Simulation summary

| Compound | Space group | Case | observed | Theory | Remark | Result |
|---|---|---|---|---|---|---|
| AlYN2 | P4/mmm | cell parameters taken from YScN2 | - | PBEsol | - | single-crystal elastic constant C44 135.3 GPa |
| SrNi2As2 | I4/mmm | - | - | PET-MAD-S 1.6 (machine-learned potential) | without LO-TO splitting | highest optical phonon frequency at Γ 240 1/cm |
| sulvanite-type copper tantalum sulfide | - | - | - | r²SCAN | - | directionally averaged hole effective mass (harmonic mean) 0.789 m0 |
| MnCdSe2 | R-3m | under uniaxial strain of +1.5% in the [0001] direction | - | PBEsol | - | net magnetization 0.0 μ_B/atom |
| AlGaInP3 | P3m1 | - | - | PBE | - | single-crystal elastic constant C33 146.3 GPa; single-crystal elastic constant C44 36.13 GPa; directionally averaged hole effective mass (harmonic mean) 0.240 m0 |
| HfLi8O6 | R-3 | ε_biax = +1.2% in the (0001) plane | - | PET-OMAD-S (machine-learned potential) | - | average volume per atom 9 A^3/atom |
| Hf2LaKO6 | Amm2 | - | - | GW (G₀W₀@PBEsol) | - | calculated bandgap 5.4 eV |
| ZnTi | R-3m | - | - | PW91 | doubtful: it includes the strain energy of another functional's geometry | energy relative to the CsCl-type phase 151.4 meV/atom |
| Pt6MoNb | P-6m2 | - | - | r²SCAN | - | DOS within ~0.2 eV of E_F 0.531 states/eV per atom |
| face-centered cubic nickel | - | - | a = 3.524 Å (powder, standard reference value, from (222) reflection, X-ray diffraction), density = 8.8 g/cm³ (fcc, 293 K) | PBEsol | - | lattice parameter a 3.464 Å; D_calc 9.377 g/cm3; average nearest-neighbour interatomic distance 2.450 Å; minimum first-shell distance around Ni 2.450 Å; maximum first-shell bond length around nickel 2.450 Å |
| cubic gallium(III) phosphide | - | - | volume = 20.24 Å³/atom (diffraction) | PBE | - | average volume per atom 21 A^3/atom |
| Ga4InAlAs6 | Cm | - | - | PBEsol | - | minimum optical phonon frequency ω_min at the Γ point (imaginary modes negative) 54.24 1/cm |